We ran r²SCAN+rVV10 on GaInAs2 (No. 122) and found that its heat capacity per unit mass at 300 K is 0.282 J/(g K).
When electrons in SnB2O3F2 (P31m) is calculated with HSE06 + SOC, the 600 K Seebeck coefficient when doped to 1e+18 carriers per cubic centimeter is -706 uV/K, the 600 K Seebeck coefficient when doped to 1e+19 carriers per cubic centimeter is -508 uV/K, the 600 K Seebeck coefficient when doped to 1e+20 carriers per cubic centimeter is -312 uV/K and the 600 K Seebeck coefficient when doped to 1e+21 carriers per cubic centimeter is -136 uV/K.
We ran DFT-r2SCAN on Al8ScLa7O24 (No. 221) (remark: has imaginary modes) and found that its ε_∞ is 4.61, its RI is 2.15, its n_max − n_min is 0.000, its normal-incidence reflectivity from ε_∞ is 0.133, its high-frequency polarizability α_∞ is 55.7 Å³ per formula unit and its wavenumber of the highest-lying longitudinal polar phonon is 772 cm-1.
When LaPO4 (P21/c) is measured, the thermal conductivity is 3.61 W/(m K) (polycrystal, 298 K, from thermal diffusivity). We ran DFT-r2SCAN on LaPO4 (No. 63) (T = 300 K) and found that its phonon thermal conductivity is 7.4 W m⁻¹ K⁻¹, its isotope-pure lattice thermal conductivity (LTC) is 7.5 W m⁻¹ K⁻¹, its lattice thermal conductivity κ_L for 100 nm grains is 5.4 W m⁻¹ K⁻¹, its thermal diffusivity of the lattice is 3.7 mm²/s, its C_V is 2.02 MJ/(m³ K) and its anharmonic phonon linewidth as a percentage of phonon frequency (weighted by heat capacity) is 1.6.
When ZrCa6S8 (No. 225) (T = 300 K) is calculated with DFT-r2SCAN, the 50% quantile of the κ_L-weighted phonon frequency distribution is 66 cm-1 and the 90% quantile of the κ_L-weighted phonon frequency distribution is 187 cm-1.
We ran r²SCAN+U and HSE06 on VTa2O6 (No. 12) and found that its ε_∞ is 4.14, its ionic contribution to the dielectric constant is 9.12, its RI is 2.03, its n_max − n_min is 0.146, its normal-incidence reflectivity from ε_∞ is 0.116 and its high-frequency polarizability α_∞ is 13.8 Å³ per formula unit.
We ran DFT-r2SCAN on TiNbP3O12 (No. 161) (remark: signs depend on the cell's orientation) and found that its second-order nonlinear coefficient d33 is -0.75 pm/V, its second-order nonlinear coefficient d22 is 0.10 pm/V and its second-order nonlinear coefficient d31 is -0.03 pm/V.
When Mg2Ba2P3 (No. 12) is calculated with r²SCAN + SOC (remark: The undoped crystal's own electrons and holes change the coefficient by 10 μV/K or more up to 10¹⁸ per cm³ at 600 K and up to 10¹⁹ at 900 K, and the second set's often at heavier doping and lower temperature too. Those values, of which some even have their sign reversed, hang on the gap, and on giving electrons and holes the same relaxation time. r2SCAN usually makes a gap too narrow. HSE06 gives these bands a gap of 0.94 eV), the thermoelectric power of the undoped crystal at 300 K with density-of-states scattering is -245 uV/K, the thermoelectric power of the undoped crystal at 600 K with density-of-states scattering is -202 uV/K and the thermoelectric power of the undoped crystal at 900 K with density-of-states scattering is -174 uV/K.